At the vdW-DF2 level, MgLu2Zn in P4/mmm shows a calculated band gap of 0.00 eV. According to SOGGA11-X, delafossite AgAlO2 in R-3m (-1.5% axial strain in the [1-100] direction) has a calculated band gap of 4.91 eV. In experiments on unstrained AgAlO2 (3-layer polytype, R-3m), the band gap is 3.2 eV (powder, diffuse reflectance). According to DFT-HSE06, BeZn3S3Se in R3m has a calculated band gap of 3.54 eV. At the MS-PBEl level, Re5Ga in Cmmm (-3% equibiaxial strain in (100)) shows a calculated band gap of 0.00 eV. According to HISS, Be2ZnCd3Te6 in P1 has a calculated band gap of 2.74 eV. According to DFT-PBEsol, In5As4Sb in I-4m2 (+1.6% uniaxial strain along [001]) has a calculated band gap of 0.00 eV. According to DSH, Mg2YSbO6 in R-3 has a calculated band gap of 7.35 eV. At the DFT-HSE06 level, Y5Ta2O12 in C2/m (remark: doubtful: a missing or small moment may come from starting with too little spin, or none) shows a calculated band gap of 0.00 eV. At the PBEsol+SOC level, NiO in P42/mmc shows a calculated band gap of 0.00 eV. Measurements on NiO (phase not stated) find a band gap of 4.0 eV (charge-transfer gap). At the SCAN0 level, MgIn2SnO6 in R3 (+1% uniaxial strain along [1-100], other dimensions held) shows a calculated band gap of 4.44 eV. At the DFT-HSE06 level, ordered Al0.6Ga0.4As in R3m shows a calculated band gap of 1.90 eV. At the HSE03 level, TiCuAl4 in P3m1 shows a calculated band gap of 0.00 eV. According to DFT-HSE06, Cd3HgZn2TeSe5 in Cm has a calculated band gap of 1.17 eV. At the DFT (LDA) level, Hg4SSe2Te in Cmmm shows a calculated band gap of 0.00 eV. At the DFT-PBEsol level, ordered SrS0.5Se0.5 in R-3m shows a calculated band gap of 2.08 eV. At the DFT-HSE06 level, Mg3Ge2ZnO6 in Pm (same cell size and shape as Mg3Sn2ZnO6) shows a calculated band gap of 3.25 eV. At the rVV10 level, 2H-MoTe2 ([1-100]–[0001] shear strain: +3%) shows a calculated band gap of 0.61 eV. As measured, unstrained MoTe2 (2H, P63/mmc) has a band gap of 1.0 eV. According to DFT-HSE06, BeC2 in P42/mnm has a calculated band gap of 2.63 eV. According to DFT-r2SCAN, VB2 in R-3m (+1.6% [0001] uniaxial strain, lateral dimensions fixed) has a calculated band gap of 0.00 eV. Experimentally, unstrained VB2 (P6/mmm) has a band gap of 0 eV (a metal, no gap). At the rVV10 level, PtSn2S3Se3 in P3m1 shows a calculated band gap of 0.00 eV. At the DFT-r2SCAN level, Rb2CuAgZn2Se4 in C2/m (-2.4% axial strain in the [100] direction) shows a calculated band gap of 2.08 eV. According to DFT-PBEsol, Sc5YN6 in P-3m1 has a calculated band gap of 0.00 eV. According to DFT-HSE06, WAlN2 in P3m1 has a calculated band gap of 0.00 eV. According to HISS+SOC, In4Al3P6As in Cm (same cell size and shape as In4Al3P6Sb) has a calculated band gap of 2.38 eV. According to HISS, Ta2HfSnSe8 in C2/m has a calculated band gap of 0.00 eV. According to DFT-HSE06, ordered Ge0.5Si0.5O2 in Cmmm ([001]–[100] shear strain: +1.5%) has a calculated band gap of 5.26 eV. At the PBE0 level, Cu2InGaTe4 in I-4 (+0.75% equibiaxial strain in (110)) shows a calculated band gap of 1.64 eV. Experiment gives Cu2InGaTe4 (alloy, I-42d) a band gap of 1.27 eV (film, optical absorption). At the r2SCAN+SOC level, Ba2N2Br in C2/c (-0.8% axial strain in the [100] direction) shows a calculated band gap of 0.00 eV. At the rVV10 level, Sc6YBiO12 in R-3 shows a calculated band gap of 2.63 eV. At the DFT-HSE06 level, Ga4BAs5 in R3m (+1% axial strain in the [11-20] direction) shows a calculated band gap of 0.57 eV. According to MS-B86bl, CaAg4P2 in Cmmm (+1.6% (001) biaxial strain, out-of-plane dimension fixed) has a calculated band gap of 0.00 eV. According to DFT (LDA), AlAsSiSe in P3m1 has a calculated band gap of 0.80 eV.